First-principles data

According to MACE-MPA-0 (machine-learned potential), VFeIrNi (Pmmm) (+0.5% biaxial strain in the (001) plane) has a volume per atom of 12.5 Å^3/atom.

At the PET-OMAD-S (machine-learned potential) level, trigonal TaSiGe (P3₁12, #151) (-2.4% uniaxial strain along [0001]) shows a volume per atom of 14.9 Å^3/atom.

At the DFT (PBEsol) level, tetragonal Sc₂CoPb (P4/mmm, #123) shows a volume per atom of 19.3 Å^3/atom.

According to SevenNet-l3i5 (machine-learned potential), tetragonal AgMn₂SbTe₄ (I4̄2m, #121) (remark: not the ground state) has a volume per atom of 33.8 Å^3/atom.

At the PET-OMat-S (machine-learned potential) level, Tl2SnCl6 (Fm-3m) shows a volume per atom of 30.0 Å^3/atom. Experimentally, it has a volume of 27.53 Å³/atom (diffraction).

According to r2SCAN meta-GGA, tetragonal TaCo₅Al₄ (P4/mmm, #123) (at 12 GPa) has a volume per atom of 11.2 Å^3/atom.

At the PET-OMat-S (machine-learned potential) level, trigonal ZnMg₅Se₄Te₂ (P3m1, #156) shows a volume per atom of 28.7 Å^3/atom.

At the MEAM (force field) level, triclinic Pt₇Ni₄ (P1̄, #2) (+2% biaxial strain in the (010) plane) shows a volume per atom of 13.9 Å^3/atom.

At the r2SCAN+rVV10 level, Si3N (Cmmm) (at 4.5 GPa) shows a volume per atom of 22.5 Å^3/atom.

At the PET-OMat-S (machine-learned potential) level, monoclinic ordered HgGeP₀.₅As₁.₅ (C2, #5) (-1% biaxial strain in the (001) plane) shows a volume per atom of 25.4 Å^3/atom.

At the SevenNet-0 (machine-learned potential) level, triclinic ordered Cd₀.₂₅Hg₀.₅Zn₀.₂₅S (P1, #1) shows a volume per atom of 25.1 Å^3/atom.

According to DFT (PBEsol), orthorhombic HfSi₂O₆ (C222, #21) has a volume per atom of 17.2 Å^3/atom.